When Au₅In₃S₄ (C2/m) is calculated with MACE-MPA-0 (machine-learned potential) (remark: doubtful: it relaxed to a cell whose proportions differ from the given one's by over 8%), the heat of formation is -0.07 eV/atom. When γ-silicon nitride (Fd3̄m) is calculated with AM05, the heat of formation is -1.23 eV/atom. When it is measured, the formation enthalpy is -776 kJ/mol (powder, oxide melt drop solution calorimetry). When B1 potassium hydride is calculated with r2SCAN, the heat of formation is -0.29 eV/atom. In experiments on it, the formation enthalpy is -0.2992 eV/atom (powder, 298.15 K, National Bureau of Standards evaluation of thermochemical measurements). We ran WC on AsBInSb (Pmm2) (remark: doubtful: it includes the strain energy of another functional's geometry) and found that its heat of formation is 0.29 eV/atom.